compound, symmetry, system, theory, remark, result, experiment
Al2SeS, P-6m2, -, PBE+D3(BJ), -, elastic stiffness constant C13 10.71 GPa; elastic stiffness constant C33 38.79 GPa; elastic stiffness constant C44 9.43 GPa, -
Sb4O3S3, "C2, no. 5", -, MACE-MPA-0+D3(BJ) (machine-learned potential), -, softest optical mode frequency at q = 0 (negative if unstable) 20.73 cm⁻¹, -
tetragonal hafnium(IV) oxide, -, -, DFT (PBE), -, E_form -3.51 eV/atom, "HfO2 (P21/c): formation enthalpy -1145 kJ/mol (298 K, Barin thermochemical tables)"
artroeite (H2PbAlO2F3), -, "(001) biaxial strain, ε = +1.2%", AM05, -, calculated band gap Eg 4.49 eV, -
NaKO, "F-43m, no. 216", -, SevenNet-0 (machine-learned potential), -, softest optical mode frequency at q = 0 (negative if unstable) 143.0 cm⁻¹, -
BeSiCS, -, two-dimensional (2D) nanosheet, DFT (PBE), doubtful, electron affinity (EA) 4.46 eV, -
rocksalt stannous telluride, "Fm-3m, no. 225", -, SevenNet-0 (machine-learned potential), -, atomic volume 32.9 Å3/atom, volume 31.11 Å³/atom (diffraction)
elemental tin, "P63/mmc, no. 194", -, PET-OMat-S (machine-learned potential), -, atomic volume 36.8 Å3/atom, Sn (I41/amd): volume 27.05 Å³/atom (diffraction)
BaSnSTe, "Pmm2, no. 25", -, DFT (PBEsol), -, E_form -0.99 eV/atom, -
R8 elemental silicon, -, 2.5 GPa, DFT (PBE), without LO-TO splitting, ω_max(Γ) 489 cm⁻¹, "Si (diamond, Fd-3m) at ambient pressure: highest zone-centre phonon 519.5 cm⁻¹ (Raman)"
AgCuAl2, P4mm, -, rev-vdW-DF2, -, mass density 6.118 g/cm³; ⟨dNN⟩ 2.682 Å; a 2.806 Å; lattice constant c 7.771 Å; mean radius of the first coordination shell around the aluminum site 2.843 Å, -
Sr2Sc2CoO6, "Cmce, no. 64", -, DFT (r2SCAN), -, net spin moment 0.24 μ_B/atom, -
3C-carborundum, "F-43m, no. 216", -, PET-OMAD-S (machine-learned potential), -, relative energy vs. the R3m polymorph -1.87 meV per atom, -
AgCu5Sb2, "Amm2, no. 38", -, DFT (PBE), -, atomic volume 16.3 Å3/atom, -
L12 TiPt3, -, "(001) biaxial strain, ε = -1.2%", MEAM (force field), -, softest optical mode frequency at q = 0 (negative if unstable) 124.5 cm⁻¹, -
In2GaAl3P2N4, "P1, no. 1", "(001) biaxial strain, ε = +2.4%", rev-vdW-DF2, -, reciprocal of the direction-averaged inverse hole effective mass 0.339 m₀, -